First-principles data

CuHg2GaSe4 (space group I-42m), Cd substituting for Hg, 1 in 8 by r2SCAN => a-axis lattice constant 5.831 Å, c lattice constant 11.97 Å, ⟨d⟩ from the doped site to its 4 NNs 2.647 Å, relative change in mean atomic volume -0.117 %
15R-SZn, Nb on the Zn site (Nb(Zn)) (site 4 of 5), 6.67% Nb by r2SCAN => a-axis lattice constant 3.839 Å, c lattice constant 46.84 Å, ⟨d⟩ from the doped site to its 4 NNs 2.483 Å, relative change in mean atomic volume 1.417 %
AlB2-type B2Yb by r2SCAN => a-axis lattice constant 3.228 Å, c lattice constant 3.837 Å; vs measured: a = 3.25, c = 3.732 Å (diffraction)
PtTe2 (space group P-3m1), Ge on the Te site (Ge(Te)), 1 in 18 by r2SCAN => a-axis lattice constant 4.041 Å, c lattice constant 5.422 Å, ⟨d⟩ from the doped site to its 3 NNs 2.571 Å, relative change in mean atomic volume -2.252 %
W2V2S5Te3 (space group Pm) by r2SCAN+D3(BJ) => a-axis lattice constant 5.707 Å, lattice constant b 3.287 Å, c lattice constant 13.28 Å, mass per unit volume 6.758 g/cc, mean nearest-neighbor separation 2.441 Å, β (conventional cell) 92.57 degrees
Mo3Se8Ta (space group Pmm2) by r2SCAN+D3(BJ) => a-axis lattice constant 3.342 Å, lattice constant b 12.89 Å, c lattice constant 5.794 Å
Hf3S3Se2Te (space group P3m1), As on the Te site (As(Te)), 1 in 4 by r2SCAN+D3(BJ) => a-axis lattice constant 3.700 Å, c lattice constant 18.48 Å, ⟨d⟩ from the doped site to its 3 NNs 2.677 Å, relative change in mean atomic volume -1.087 %
Pd9CuSn2 (space group P4/mmm), In substituting for Pd (site 1 of 4), 1 in 18 by r2SCAN => a-axis lattice constant 4.021 Å, c lattice constant 11.57 Å, ⟨d⟩ from the doped site to its 12 NNs 2.767 Å, relative change in mean atomic volume 1.137 %
Cd2HgSTe2 (space group I-4m2) by r2SCAN => a-axis lattice constant 4.502 Å, c lattice constant 18.83 Å, mass per unit volume 6.202 g/cc, mean nearest-neighbor separation 2.712 Å, average bond length from S to its 4 closest atoms 2.606 Å
NbRh2Cu (space group P4/mmm), Pd substituting for Cu, 1 in 8 by r2SCAN => a-axis lattice constant 3.970 Å, c lattice constant 3.585 Å, ⟨d⟩ from the doped site to its 12 NNs 2.742 Å, relative change in mean atomic volume 0.639 %
α-Ta, substitutional Y (Y(Ta)), 1.85% Y by r2SCAN => a-axis lattice constant 3.314 Å, ⟨d⟩ from the doped site to its 8 NNs 3.001 Å, relative change in mean atomic volume 0.652 %
GaIn2Te3 (space group P-3m1) by r2SCAN => a-axis lattice constant 4.334 Å, c lattice constant 10.60 Å
CrNbCN (space group R3m) by r2SCAN => a-axis lattice constant 3.089 Å, c lattice constant 14.62 Å
HfN6Ta5 (space group P-3m1), C on the N site (C(N)) (site 3 of 3), 1 in 24 by r2SCAN => a-axis lattice constant 2.937 Å, c lattice constant 17.62 Å, ⟨d⟩ from the doped site to its 6 NNs 2.234 Å, relative change in mean atomic volume 0.340 %
CdS3TeZn3 (space group Cm) by HSE06 => a-axis lattice constant 15.05 Å, lattice constant b 4.010 Å, c lattice constant 6.996 Å, mass per unit volume 4.720 g/cc, mean nearest-neighbor separation 2.436 Å, β (conventional cell) 117.5 degrees
Ti2CrPt9 (space group P4/mmm), Mo substituting for Cr, 1 in 4 by r2SCAN => a-axis lattice constant 3.919 Å, c lattice constant 11.76 Å, ⟨d⟩ from the doped site to its 12 NNs 2.764 Å, relative change in mean atomic volume 0.313 %
C3Ta2TiV3 (space group P3m1), N on the C site (N(C)) (site 2 of 3), 16.7% N by r2SCAN => a-axis lattice constant 2.989 Å, c lattice constant 14.11 Å, ⟨d⟩ from the doped site to its 6 NNs 2.087 Å, relative change in mean atomic volume -0.543 %
Ga3La2Pt4Si (space group P-4m2) by r2SCAN => a-axis lattice constant 4.346 Å, c lattice constant 10.17 Å
C4NbTa2V (space group R-3m), Cr on the Nb site (Cr(Nb)), 1 in 4 by r2SCAN => a-axis lattice constant 3.112 Å, c lattice constant 30.22 Å, ⟨d⟩ from the doped site to its 6 NNs 2.195 Å, relative change in mean atomic volume -0.713 %
CSi5 (space group Cmc21), Ge on the C site (Ge(C)), 1 in 6 by r2SCAN => a-axis lattice constant 3.617 Å, lattice constant b 9.966 Å, c lattice constant 12.30 Å, ⟨d⟩ from the doped site to its 4 NNs 2.398 Å, relative change in mean atomic volume 3.707 %
Co2FeNi4Pd (space group P-4m2), Au on the Ni site (Au(Ni)) (next to 4 Co, 4 Ni and 4 Pd), 1 in 16 by r2SCAN => a-axis lattice constant 3.665 Å, c lattice constant 6.930 Å, ⟨d⟩ from the doped site to its 12 NNs 2.641 Å, relative change in mean atomic volume 2.167 %
Ge3Si (space group C2/m) by r2SCAN => a-axis lattice constant 25.98 Å, lattice constant b 3.972 Å, c lattice constant 6.864 Å, β (conventional cell) 95.00 degrees
B4Fe (space group Pnnm), Ni on the Fe site (Ni(Fe)), 1 in 8 by r2SCAN => a-axis lattice constant 4.547 Å, lattice constant b 5.252 Å, c lattice constant 2.986 Å, ⟨d⟩ from the doped site to its 12 NNs 2.158 Å, relative change in mean atomic volume 0.418 %
Ag5In (space group R32), Ga on the In site (Ga(In)), 1 in 4 by r2SCAN => a-axis lattice constant 5.049 Å, c lattice constant 14.44 Å, ⟨d⟩ from the doped site to its 12 NNs 2.890 Å, relative change in mean atomic volume -1.297 %